crystal	space group	case	method	result	experiment
MgZn4O5	Imm2	-	HSE03	computed band gap 2.58 eV	Mg0.2Zn0.8O (wurtzite, P63mc): band gap = 3.58 eV (film, 300 K, UV-Vis transmittance and reflectance)
AcH2	Fm-3m	F substituting for H, 1 in 32	DFT (PBEsol)	substitution energy -4.52 eV	-